Formula & Symmetry & System & observed & Theory & Remark & Result \\
\hline
trimanganese tetroxide & Fdd2 & -1.6% [001] uniaxial strain & unstrained Mn3O4 (I41/amd): density = 4.82 g/cm³ & DFT (PBEsol) & - & lattice parameter a 8.200 Å; length of lattice vector b 9.338 Å; cell length c 7.855 Å; density 5.053 g/cm^3; mean nearest-neighbour (NN) spacing 1.907 Å; shortest bond length from Mn to its first coordination sphere 1.888 Å \\
B2C2InNa & P-3m1 & at p = 3 GPa & - & DFT (PBEsol) & - & lattice parameter a 2.808 Å; cell length c 9.276 Å; density 4.809 g/cm^3; mean nearest-neighbour (NN) spacing 1.985 Å \\
Ge3Ni4Si & Pm & (010)-plane biaxial strain: +1% & - & DFT (PBE) & - & lattice parameter a 5.408 Å; length of lattice vector b 3.401 Å; cell length c 5.858 Å; density 7.409 g/cm^3; mean nearest-neighbour (NN) spacing 2.345 Å; shortest bond length from Si to its first coordination sphere 2.286 Å \\
alpha-bismuth fluoride & - & - & a = 5.853 Å (cubic), density = 8.3 g/cm³ (cubic, 298 K) & DFT (PBE) & - & lattice parameter a 5.783 Å; density 9.135 g/cm^3; mean nearest-neighbour (NN) spacing 2.504 Å \\
Na4O9P2Ti & Cmme & +1% [001] uniaxial strain & - & DFT (PBEsol) & - & lattice parameter a 7.005 Å; length of lattice vector b 15.51 Å; cell length c 7.683 Å; density 2.751 g/cm^3; mean nearest-neighbour (NN) spacing 1.779 Å; shortest bond length from P to its first coordination sphere 1.526 Å \\
MoN2W & P3m1 & - & - & DFT (LDA) & - & lattice parameter a 2.825 Å; cell length c 11.35 Å; density 13.04 g/cm^3; mean nearest-neighbour (NN) spacing 2.138 Å; shortest bond length from N to its first coordination sphere 2.116 Å; distance from N to its farthest first-shell neighbor 2.218 Å \\
marcasite-type ruthenium diarsenide & Pnnm & - & a = 5.428, b = 6.183, c = 2.969 Å (diffraction, on the paper's own axes), density = 8.364 g/cm³ (loellingite, 298 K) & DFT (PBEsol) & - & lattice parameter a 5.432 Å; length of lattice vector b 6.171 Å; cell length c 2.966 Å; density 8.381 g/cm^3; mean nearest-neighbour (NN) spacing 2.435 Å \\
CrFe4 & C2/m & +3.6% [001] uniaxial strain & - & DFT (PBEsol) & doubtful & lattice parameter a 11.47 Å; length of lattice vector b 3.922 Å; cell length c 2.506 Å; density 8.199 g/cm^3; mean nearest-neighbour (NN) spacing 2.413 Å; shortest bond length from Cr to its first coordination sphere 2.413 Å \\
Ca2GdCo6Zn9 & P6/mmm & - & - & PBE+U & - & lattice parameter a 8.963 Å; cell length c 4.089 Å \\
Co6Ge6Zr & P6/mmm & (0001)-plane biaxial strain: +3% & unstrained Co6Ge6Zr (P6/mmm): a = 5.061, c = 7.808 Å (diffraction), density = 8.45 g/cm³ & DFT (PBE) & - & lattice parameter a 5.220 Å; cell length c 7.656 Å; density 8.093 g/cm^3; mean nearest-neighbour (NN) spacing 2.451 Å; shortest bond length from Ge to its first coordination sphere 2.434 Å; distance from Ge to its farthest first-shell neighbor 2.699 Å \\
RuCo & Cmmm & - & - & DFT (PBEsol) & - & lattice parameter a 2.697 Å; length of lattice vector b 4.331 Å; cell length c 4.230 Å; density 10.76 g/cm^3; mean nearest-neighbour (NN) spacing 2.508 Å; closest interatomic contact involving ruthenium 2.508 Å \\
K3NiO4Rb3 & P63mc & - & - & PBE+U & - & lattice parameter a 8.902 Å; cell length c 6.671 Å \\
NaVFeF7 & Cmcm & - & - & PBE+U & - & lattice parameter a 6.413 Å; length of lattice vector b 10.24 Å; cell length c 7.832 Å \\
chromium orthovanadate & I41md & - & - & DFT (PBE) & - & lattice parameter a 6.441 Å; cell length c 5.740 Å; density 4.656 g/cm^3; mean nearest-neighbour (NN) spacing 1.874 Å; shortest bond length from V to its first coordination sphere 1.832 Å; distance from V to its farthest first-shell neighbor 1.982 Å \\
CoNiSi4 & P4/mmm & at p = 3 GPa & - & DFT (PBEsol) & - & lattice parameter a 3.754 Å; cell length c 5.298 Å; density 5.114 g/cm^3; mean nearest-neighbour (NN) spacing 2.289 Å; shortest bond length from Co to its first coordination sphere 2.285 Å; distance from Co to its farthest first-shell neighbor 2.285 Å \\
B2Mn5Pd5 & I-4 & - & - & DFT (PBE) & - & lattice parameter a 7.601 Å; cell length c 10.74 Å \\
NaCuB2Te4 & I422 & at 4 GPa & - & DFT (PBEsol) & - & lattice parameter a 7.326 Å; cell length c 5.887 Å; density 6.502 g/cm^3; mean nearest-neighbour (NN) spacing 2.433 Å; shortest bond length from Te to its first coordination sphere 2.263 Å; distance from Te to its farthest first-shell neighbor 2.263 Å \\
HfTi3NbN5 & R3m & - & - & DFT (PBE) & - & lattice parameter a 3.074 Å; cell length c 37.68 Å; density 7.837 g/cm^3; mean nearest-neighbour (NN) spacing 2.157 Å \\
CSi5Sn2 & Cmm2 & at p = 4 GPa & - & DFT (r2SCAN) & - & lattice parameter a 7.519 Å; length of lattice vector b 7.656 Å; cell length c 5.438 Å; density 4.136 g/cm^3; mean nearest-neighbour (NN) spacing 2.183 Å; shortest bond length from Sn to its first coordination sphere 2.264 Å \\
O4SbTa & Pmn21 & - & O4SbTa (stibiotantalite, Pna21): density = 7.53 g/cm³ (calculated from X-ray cell) & DFT (PBEsol) & - & lattice parameter a 3.164 Å; length of lattice vector b 11.20 Å; cell length c 4.632 Å; density 7.417 g/cm^3; mean nearest-neighbour (NN) spacing 1.991 Å \\
AsMgO6V & Cm & at p = 3 GPa & - & DFT (r2SCAN) & - & lattice parameter a 9.039 Å; length of lattice vector b 3.501 Å; cell length c 6.509 Å; density 4.273 g/cm^3; mean nearest-neighbour (NN) spacing 1.748 Å; shortest bond length from As to its first coordination sphere 1.685 Å \\
CDyNi4 & P6/mmm & - & - & DFT (PBE) & - & lattice parameter a 4.996 Å; cell length c 6.758 Å \\
CdCl4Co & C2/m & (100)-plane biaxial strain: +2.4% & - & rev-vdW-DF2 & - & lattice parameter a 11.37 Å; length of lattice vector b 3.747 Å; cell length c 6.637 Å; density 3.755 g/cm^3; mean nearest-neighbour (NN) spacing 2.494 Å; shortest bond length from Co to its first coordination sphere 2.453 Å \\
CFe3Ta3 & Fd-3m & - & - & DFT (PBE) & - & lattice parameter a 11.39 Å \\